In2Bi3Sb [P-6m2]
functional: LDA
average volume per atom: 28.8 Å³/atom

anti-K2NiF4-type K4OBr2
functional: PBEsol
average volume per atom: 30.8 Å³/atom
experiment: volume 31.25 Å³/atom (diffraction)

Cd2HgZnTe4 [Amm2]
functional: PBEsol
average volume per atom: 32.7 Å³/atom

NiGaSi2O6 [R3]
functional: PBEsol
average volume per atom: 9.0 Å³/atom